Computed values

Calculations on orthorhombic MgZnPtO4(101) in Imma with DFT-r2SCAN yield an E_vac − E_VBM of 3.79 eV.

Calculations on tetragonal Ba4TiNb9O18 in P4/mmm with DFT-r2SCAN yield an average volume per atom of 13.2 Å^3/atom.

With HSE06+D3, we obtain for orthorhombic P4S3 (phosphorus sesquisulfide) in Pnma a formation enthalpy of -0.12 eV per atom. In the lab, P4S3 (A) shows a formation enthalpy of -53.5 kcal/mol (298 K).

With GW (G₀W₀@r²SCAN), we obtain for hexagonal Zr2N2S in P63/mmc (start: r²SCAN) a calculated energy gap of 1.51 eV. As measured, Zr2N2S (P63/mmc) has an optical gap of 2.9 eV (film, nanostructure, 99 nm, ellipsometry).

Calculations on tetragonal Bi2OS2 in P4/nmm with a model fitted to full electron-phonon transport (PBEsol, on bands fitted to HSE06's, with spin-orbit coupling) yield an optimal orientation-averaged n-type S²σ from a model fitted to full e-ph matrix elements of 26 μW/(cm K²).

With HSE06, without spin-orbit coupling, we obtain for cubic Sc4C3 in I-43d a calculated bandgap of the photodiode absorber of 0.97 eV.

Calculations on triclinic Bi17W3O34 in P1 with r²SCAN+U+rVV10 (remark: without LO-TO splitting) yield a highest phonon wavenumber at q = 0 (without LO–TO splitting) of 874 cm⁻¹.

With r²SCAN+rVV10, we obtain for Tl3Pb4Bi in Pmna a density of 11.36 g/cm^3, a decomposition energy (negative if stable) of 28 meV per atom, a cohesive energy (E_coh) of 2.75 eV per atom and a DOS at EF of 0.52 per eV per atom.

Calculations on orthorhombic CsYCdSe3 in Cmcm with r²SCAN+rVV10 yield a net magnetization of 0.00 Bohr magnetons per atom.

With a device simulation on DFT inputs, we obtain for alpha-lanthanum sulfide (wavelength: 670, thickness: 2000, diameter: 20, bias: 3, gap: HSE06, bands: semilocal, electron mobility: 30) (remark: with an input set by hand) a μe in the photodiode of 30.0 cm2/V·s.

With DFT-r2SCAN, we obtain for the (031) surface of HfVMo in Imma a workfunction of 3.65 eV.

Calculations on monoclinic Zr4Ga2S in C2/m with DFT-r2SCAN yield a formation enthalpy of -0.95 eV per atom.

Calculations on cubic GaV4S8 in F-43m with DFT-r2SCAN yield a bulk modulus B of 81 GPa. When GaV4S8 (F-43m) is measured, the bulk modulus is 116.3 GPa (single crystal, 295 K, single-crystal synchrotron X-ray diffraction in a diamond anvil cell).

With DFT-r2SCAN, we obtain for CsCl-type iron rhodium(111) a surface energy γ of 2.40 J/m^2.

Calculations on Ti2Ta2In in I4/mmm with DFT-r2SCAN yield a formation enthalpy of -0.15 eV per atom.

Calculations on rhombohedral LuBiO3 in R3c with r²SCANh yield a total (electronic + ionic) dielectric constant of 20.1.

Calculations on tetragonal HfSnO4 in I41/amd with DFT-r2SCAN yield a density of 7.70 g/cm^3, a decomposition energy (negative if stable) of 280 meV per atom and a cohesive energy (E_coh) of 6.05 eV per atom.

With r²SCAN+rVV10, we obtain for monoclinic Tl3CuBr6 in P21/c a net magnetization of 0.00 Bohr magnetons per atom.

Calculations on rhombohedral Ta8Al in R-3 with r²SCAN+D4 yield a net magnetization of 0.00 Bohr magnetons per atom.

Calculations on tetragonal Ag2HgSnTe4 in I-42m with DFT-r2SCAN yield a density of 6.38 g/cm^3, a decomposition energy (negative if stable) of -9 meV per atom and a cohesive energy (E_coh) of 2.50 eV per atom.

With DFT-r2SCAN, we obtain for hexagonal Hf6PtAl2 in P-62m a width of the photon-energy range with indefinite permittivity of 0.00 eV, a chroma of 4, a L* of 76, an a* (redness/greenness) of -1, a colour coordinate b* of -4 and a smallest principal value of ħω_p of 1.85 eV.

With DFT-r2SCAN, we obtain for cubic Ge3Te4 in Fd-3m an average volume per atom of 30.7 Å^3/atom.

Calculations on zircon-type LuCrO4 with r²SCAN+U yield a shear modulus G of 55 GPa and a modulus of elasticity of 148 GPa.

With DFT-r2SCAN, we obtain for tetragonal TaMo7 in P4/mmm a formation enthalpy of -0.07 eV per atom.